Calculated properties

* Ge3Ni2PdPtSi in No. 6, uniaxial strain ∥ [001]: -2.4%, transverse dimensions constant: r²SCAN calculated E_gap 0.0 eV
* SnS2 (stannic sulfide) in No. 166, uniaxial strain ∥ [1-100]: +2.4%, transverse dimensions constant: HSE06+D3 calculated Eg^dir 2.351 eV, total energy per atom referenced to zero strain 5.210 meV atom⁻¹, σ (uniaxial, tension positive) 2.916 GPa; vs lab value: unstrained SnS2 (P-3m1): smallest direct gap = 2.88 eV (optical measurement)
* CuSe (cupric selenide) in No. 87: r²SCAN ρ 5.720 g/cm^3, mean nearest-neighbor separation 2.350 Å, unit-cell edge length a 8.216 Å, lattice constant c 4.903 Å, mean Cu-site bond distance (CN = 4) 2.431 Å; vs lab value: CuSe (klockmannite, P63/mmc): density = 6.122 g/cm³ (298 K, X-ray density)
* C10H14O4Pt in No. 2, pressurized to 2 GPa: r2SCAN+D3(BJ) (remark: without LO-TO splitting) highest optical phonon frequency at Γ 3220 cm⁻¹
* Fe7SnAl4 in P-3m1: MACE-MPA-0 (machine-learned potential) minimum optical phonon frequency ω_min at the Γ point (imaginary modes negative) 83.27 cm⁻¹
* Al2GeS in I-42d, at 2 GPa: optB88-vdW directional harmonic mean hole mass ⟨1/mh*⟩⁻¹ 0.555 m0
* Pb2FeTaO6 (lead ferrotantalate) in No. 123: PBEsol (remark: not the ground state) electronic density of states near the Fermi level (within about 0.2 eV) 0.312 states/eV per atom, spin polarisation of the electronic states near the Fermi level -46.85 %, maximum spin magnetic moment on a single atom 3.256 μ_B; vs lab value: Pb2FeTaO6 (alloy, R3m): ordered moment = 3.08 μB (for Fe, 10 K, neutron powder diffraction)
* C5H10N2Te2 in No. 15, pressurized to 6 GPa: HSE06+D3(BJ) calculated Eg^dir 2.008 eV, directional harmonic mean hole mass ⟨1/mh*⟩⁻¹ 0.650 m0
* NpI3 (neptunium(III) iodide) in No. 176: r²SCAN (remark: not the ground state; doubtful; without LO-TO splitting) highest optical phonon frequency at Γ 109 cm⁻¹
* PtS2Se2Ta in No. 12: rev-vdW-DF2 electronic density of states near the Fermi level (within about 0.2 eV) 0.604 states/eV per atom
* strontium magnesium rhodium oxide (Sr2MgRhO6) in No. 148: SevenNet-l3i5 (machine-learned potential) (remark: without LO-TO splitting) highest optical phonon frequency at Γ 666 cm⁻¹
* A-type Y2O3 in P-3m1, -2% uniaxial strain along [11-20]: r²SCAN electron effective mass m* 0.80 m0
* C26H8Cl2F14N2O4 in No. 2: LDA ΔHf -0.8 eV atom⁻¹
* intermetallic CoPtNi4Al8 in No. 10: r²SCAN electronic density of states near the Fermi level (within about 0.4 eV) 0.268 states/eV per atom
* C21H12OS2 in No. 13: r2SCAN+D3(BJ) minimum optical phonon frequency ω_min at the Γ point (imaginary modes negative) 30.11 cm⁻¹
* PO2 in I41/amd: r²SCAN ρ 3.522 g/cm^3, mean nearest-neighbor separation 1.867 Å, unit-cell edge length a 3.700 Å, lattice constant c 8.673 Å, mean P-site bond distance (CN = 6) 1.872 Å; vs lab value: PO2 (phase not stated): density = 2.537 g/cm³ (single crystal, 295.8 K)